DFT results

- cubic cesium cadmium bromide: DFT (r2SCAN) average volume per atom 34 Å³ per atom [observed: volume = 30.28 Å³/atom (diffraction)]
- ZnMgI<sub>4</sub> in P2/m, No. 10: r2SCAN+D3(BJ) effective mass of electrons 0.52 m0
- Cr4S3OBr4, sheet: DFT-PBEsol largest atomic spin magnetic moment 2.776 μB, alloy formation energy referenced to the corresponding CrSBr and CrOBr sheets 70.33 meV/atom
- TaVSe<sub>4</sub> in P-6m2, No. 187, -0.8% biaxial strain in the (0001) plane: DFT (LDA) DOS near E<sub>F</sub> (about ±0.4 eV) 0.680 states/eV per atom, spin polarization near the Fermi level -6.40 %, largest atomic spin magnetic moment 0.474 μB
- Ti<sub>2</sub>TaHfO<sub>8</sub> in C2/m, No. 12: LAK net magnetic moment μ 0.1 μB/atom
- Hg<sub>2</sub>CdS<sub>3</sub> in P3m1, No. 156, lithium at the cadmium position (LiCd), substitution level 1/4: DFT-PBE (remark: doubtful) ΔE<sub>sub</sub> -0.1 eV
- NiYSi<sub>3</sub>(100) slab in Cmmm, No. 65, film 3.9 angstroms in thickness: DFT (r2SCAN) DOS near E<sub>F</sub> (about ±0.2 eV) 0.555 states/eV per atom
- Sn<sub>3</sub>Co<sub>2</sub>Fe in Pmma, No. 51: PET-OMat-S (machine-learned potential) bulk elastic modulus 100 GPa
- SnMn<sub>3</sub> in P6<sub>3</sub>/mmc, No. 194: DFT-PBEsol (remark: doubtful) DOS near E<sub>F</sub> (about ±0.2 eV) 0.923 states/eV per atom, spin polarization near the Fermi level 1.13 %
- VHf<sub>2</sub>Se<sub>6</sub> in C2/m, No. 12: PBE+D3(BJ) formation energy from the elements -1.1 eV atom⁻¹
- copper aluminate in I4<sub>1</sub>/amd, No. 141, antimony at the copper position (SbCu), substitution level 1/4: DFT-PBE DOS near E<sub>F</sub> (about ±0.4 eV) 0.320 states/eV per atom, spin polarization near the Fermi level -59.92 %, net spin magnetisation per cell 1.617 μB, largest atomic spin magnetic moment 0.403 μB
- Ni<sub>2</sub>Co<sub>3</sub>Ru(110) slab in Pmmm, No. 47, film 8.1 angstroms in thickness: DFT (LDA) (remark: doubtful: it includes the strain energy of another functional's geometry) surface formation energy 2.7 J m-2